Calculated properties

ZrTeHI [R3m] by DD-RSH-CAM -> computed minimum direct band gap 2.473 eV
InAlPSb [Pmm2], at 3 GPa by TASK -> computed minimum direct band gap 1.228 eV
Mg3BeN2O [P4/mmm] by rMGGAC -> computed minimum direct band gap 2.183 eV
YGaAl2N4 [P-42m] by HSE06 hybrid DFT -> computed minimum direct band gap 3.853 eV
Ga3Al3TeSe2S3 [P31m], -1% biaxial strain in the (0001) plane by DFT-LDA -> computed minimum direct band gap 1.447 eV
SiSe2 [P3221] by HSE06 hybrid DFT -> computed minimum direct band gap 2.717 eV
chalcopyrite MgGeP2, -1% biaxial strain in the (100) plane by HSE06 hybrid DFT -> computed minimum direct band gap 2.035 eV, energy difference ΔE with respect to the unstrained lattice 1.481 meV/atom, mean in-plane stress (negative in compression) -1.087 GPa [expt.: unstrained MgGeP2 (sphalerite, F-43m): band gap 2.0 eV]
AgSiAs [R3m], on the lattice of AgSiP by DFT-LDA (remark: doubtful: the gap is so narrow that the bands may be crossed or inverted) -> computed minimum direct band gap 0.966 eV
KNa3Te2 [P-4m2], on the lattice of KNa3Se2 by DFT-LDA -> computed minimum direct band gap 2.381 eV
RbCl2 [I4/mmm], on the lattice of CsCl2 by HSE06 hybrid DFT -> computed minimum direct band gap 3.809 eV
Ba2Cu2Cd2S5 [C2/m] by DD-RSH-CAM+SOC -> computed minimum direct band gap 2.715 eV [expt.: band gap 2.21 eV (UV-vis diffuse reflectance)]
HfHgS2 [R-3m] by HSE06 hybrid DFT -> computed minimum direct band gap 0.758 eV